Computed values

| Crystal | Symmetry | Case | Method | Remark | Result | observed |
|---|---|---|---|---|---|---|
| CuAu-ordered Al0.5In0.5As | - | under uniaxial strain of -0.8% in the [110] direction | GGA-PBEsol | - | mean strain normal to the load axis 0.285 % | - |
| cubic BaCl2 | Fm-3m | - | PBE+D3(BJ) | - | bulk elastic modulus 32 GPa | BaCl2 (Pnma): bulk modulus 47.2 GPa |
| ScGe2SbSe5 | No. 156 | - | DFT-LDA | - | atomic volume 23.0 Å³ per atom | - |
| NaCl-type NaI | - | (111) in-plane biaxial strain of +1% | PBE0 | - | calculated E_g (direct) 5.357 eV | unstrained NaI (Fm-3m): band gap 5.9 eV (at an uncertain temperature) |
| In3AsSb2 | Imm2 | - | HSEsol | doubtful: the step to a band edge, which was taken from another method's bands, may not hold here | calculated band gap E_g 0.00 eV | - |
| Li5TaO5 | No. 12 | under uniaxial strain of +0.8% in the [100] direction | optB88-vdW | doubtful | hole effective mass (harmonic mean over directions) 1.886 m₀ | - |
| HfReS2Se2 | No. 187 | (0001) in-plane biaxial strain of +1.2% | GGA-PBE | - | density of states within about 0.2 eV of the Fermi energy 0.381 states/eV per atom | - |
| HfSi3C4 | P3m1 | at 20 GPa | LAK | - | hole effective mass (harmonic mean over directions) 2.420 m₀ | - |
| hexagonal BN | - | (0001) in-plane biaxial strain of +1.5% | rev-vdW-DF2 | - | atomic volume 9.2 Å³ per atom | unstrained BN (P63/mmc): volume 9.04 Å³/atom (diffraction) |
| LiCrS2 | C2/m | +1.6% biaxial strain in the (001) plane | DFT-LDA | - | magnetization M 0.00 μ_B/atom | - |
| NaSnN | No. 186 | under uniaxial strain of -2% in the [0001] direction | GGA-PBEsol | - | total energy per atom referenced to zero strain 2.054 meV per atom; uniaxial stress σ (positive in tension) -1.802 GPa | - |
| VNbO4 | No. 109 | - | GGA-PBE | - | length of lattice vector a 6.689 Å; c lattice constant 5.977 Å; volumetric mass density 5.162 g/cm³; average distance from each atom to its closest neighbor 1.966 Å | - |